Simulation summary

Formula & Symmetry & System & observed & Functional & Remark & Result \\
\hline
NiBNP & P-6m2 & - & - & rev-vdW-DF2 & - & atomic volume 13.7 Å^3/atom \\
zinc blende SiSn & - & - & - & LDA & - & ΔE$_f$ 0.15 eV/atom \\
Y2GeHfO7 & Cm & - & - & r2SCAN & - & conduction-band effective mass 0.48 mₑ \\
Ge$_2$SbPTe$_5$ & P3m1, trigonal & - & - & LDA & - & ΔE$_f$ -0.03 eV/atom \\
Li4WO4 & I4/m & -0.5% uniaxial strain along [100] & - & PBEsol & - & atomic volume 10.3 Å^3/atom \\
strontium calcium fluoride (SrCa$_2$F$_6$) & I4/mmm, tetragonal & - & - & PET-MAD-S 1.6 (machine-learned potential) & - & lowest q = 0 optical phonon frequency ν$_{opt}$ (minus sign if imaginary) 104.8 1/cm \\
VOCl & Pmmn, orthorhombic & +0.75% biaxial strain in the (001) plane & unstrained VOCl (orthorhombic layered oxyhalide (FeOCl type), Pmmn): band gap = 2.0 eV (optical absorption) & r2SCAN+rVV10 & - & theoretical E$_g$ 0.21 eV \\
strontium titanium niobium oxide (Sr$_2$TiNbO$_6$) & P4/mmm, tetragonal & - & - & PBEsol & - & atomic volume 12.4 Å^3/atom \\
zinc blende AlP & - & -1.5% uniaxial strain along [110] & - & GFN1-xTB (tight binding) & - & strain energy per atom 1.554 meV per atom; uniaxial stress (+ tensile, − compressive) -1.574 GPa \\
HfTa2CN2 & P3m1 & - & - & PBEsol & - & ΔE$_f$ -1.19 eV/atom \\
PbGe$_2$SnTe$_5$ & P3m1, trigonal & +2% biaxial strain in the (0001) plane & - & PBE & - & theoretical E$_g$ 0.00 eV \\
HgSnSeTe & - & sheet, +2.25% biaxial strain in its plane & - & PBEsol & doubtful & ionization energy 5.00 eV \\